Computed values

crystal & space group & system & theory & remark & mean atomic volume [Å^3/atom] & measured \\
\hline
Sn$_{4}$S$_{7}$Se & Cm, no. 8 & uniaxial strain ε = +1% along [001] & PBE+D3(BJ) & - & 23 & - \\
GaIn$_{3}$P$_{2}$Sb$_{2}$ & R3m, no. 160 & - & SevenNet-l3i5 (machine-learned potential) & - & 30 & - \\
Sn$_{3}$Ge$_{3}$Si$_{6}$N$_{16}$ & P1, no. 1 & (010) in-plane biaxial strain of -0.75% & GGA-PBEsol & - & 12 & - \\
hcp Ta & - & - & EAM (force field) & doubtful: it relaxed to a cell whose proportions differ from the given one's by over 8% & 18 & Ta (P-421m): volume 18.34 Å³/atom (diffraction) \\
PbGe & F-43m & at 4 GPa & r²SCAN & - & 30 & - \\
GaAl2SbAs2 & I-4m2 & at 4 GPa & r²SCAN+D3(BJ) & - & 23 & - \\
marcasite FeS$_{2}$ & - & (001) in-plane biaxial strain of -1.5% & PET-OMat-S (machine-learned potential) & - & 13 & unstrained FeS2 (Pnnm): volume 13.61 Å³/atom (diffraction) \\
MnCoNi2 & F-43m & - & GGA-PBEsol & - & 11 & - \\
GeBi$_{2}$Se$_{2}$Te$_{2}$ & I$\bar{4}$m2, no. 119 & - & GGA-PBE & - & 31 & - \\
TiW & Pm$\bar{3}$m, no. 221 & (001) in-plane biaxial strain of +0.5% & PET-OMAD-S (machine-learned potential) & - & 16 & - \\
TaNbO$_{4}$ & Cmmm, no. 65 & - & GGA-PBEsol & - & 12 & - \\
MnS & Cmc2$_{1}$, no. 36 & uniaxial strain ε = +1% along [001] & SevenNet-0 (machine-learned potential) & doubtful & 23 & unstrained MnS (F-43m): volume 21.95 Å³/atom (diffraction) \\
PtNi7Si8 & Cm & at 2.5 GPa & GFN1-xTB (tight binding) & doubtful: it relaxed to a cell whose proportions differ from the given one's by over 8% & 14 & - \\
MgSn$_{2}$O$_{4}$ & R3m, no. 160 & - & SevenNet-0 (machine-learned potential) & - & 14 & - \\
NaMgBO$_{3}$ & C2/c, no. 15 & uniaxial strain ε = +1% along [100] & GGA-PBEsol & - & 10 & unstrained NaMgBO3 (C2/c): volume 10.02 Å³/atom (295 K, diffraction) \\
FeGe$_{2}$ & Fmmm, no. 69 & - & MACE-MPA-0 (machine-learned potential) & - & 15 & - \\